{"formula": "Ga₄HgAs₄S", "sg": "R3m, No. 160", "case": "holes", "xc": "HSE06 + spin-orbit coupling", "(PF/τ)_max (600 K) [×10¹⁰ W/(m K² s)]": 20, "(PF/τ)_max (900 K) [×10¹⁰ W/(m K² s)]": 40}
{"formula": "MgTi2CoIr2Al2", "sg": "P-4m2", "xc": "r2SCAN meta-GGA", "(V_xx − V_yy)/V_zz at the Al site": 0.47}
{"formula": "Rh₂Sb/AlGaSb₂(001) interface", "xc": "r2SCAN meta-GGA", "interface energy [J/m2]": 0.13}
{"formula": "Ag(111) on SiO2(111) (α-cristobalite structure)", "xc": "r2SCAN+rVV10", "separation between the metal and substrate slabs [Å]": 2.75}
{"formula": "alpha-caesium antimony chloride", "sg": "P321, No. 150", "measured": "volume 33.68 Å³/atom (diffraction)", "xc": "revTPSS", "V/N [Å3/atom]": 36}
{"formula": "orthorhombic calcium zirconium trioxide", "sg": "Pnma, No. 62", "case": "niobium atom occupying a zirconium lattice site", "xc": "r2SCAN with HSE06 band edges", "remark": "further charges may be stable", "(+1/0) defect level above the top of the valence band [eV]": 4.61, "(+1/0) defect level below the bottom of the conduction band [eV]": 1.03, "(0/-1) defect level above the top of the valence band [eV]": 4.92, "(0/-1) defect level below the bottom of the conduction band [eV]": 0.72, "(-1/-2) defect level above the top of the valence band [eV]": 5.38, "(-1/-2) defect level below the bottom of the conduction band [eV]": 0.26}
{"formula": "delafossite copper(I) ferrite", "sg": "R3̄m, No. 166", "measured": "a = 3.035, c = 17.156 Å (single crystal)", "xc": "HSEsol", "lattice constant a [Å]": 3.006, "c-axis lattice parameter [Å]": 17.031}
{"formula": "In₀.₅Al₀.₅As₀.₂₅P₀.₇₅/Al₀.₆₂₅In₀.₃₇₅P heterojunction, (001) orientation, at the in-plane lattice constant of GaAs", "xc": "HSE06 + spin-orbit coupling", "CBO (second layer relative to the first layer) [eV]": -0.102}
{"formula": "Rb₂As₃", "sg": "Fmmm, No. 69", "xc": "HSE06 + spin-orbit coupling", "undoped Seebeck coefficient at 600 K in the density-of-states scattering model [μV/K]": 734, "undoped Seebeck coefficient at 900 K in the density-of-states scattering model [μV/K]": 502}
{"formula": "Cd4ZnO5", "sg": "I4", "xc": "r2SCAN meta-GGA", "root-mean-square displacement of Cd along one axis at 298 K [Å]": 0.078, "root-mean-square displacement of Zn along one axis at 298 K [Å]": 0.095, "root-mean-square displacement of O along one axis at 298 K [Å]": 0.095}
{"formula": "β-caesium lead bromide", "xc": "HSE06 + spin-orbit coupling", "undoped Seebeck coefficient at 600 K in the density-of-states scattering model [μV/K]": 36}
{"formula": "Al₅ZnCo₄", "sg": "P4/mmm, No. 123", "xc": "r2SCAN + spin-orbit coupling", "magnetic anisotropy constant K [MJ/m³]": -0.016, "magnetic anisotropy energy (MAE) [meV per magnetic atom]": -0.0031}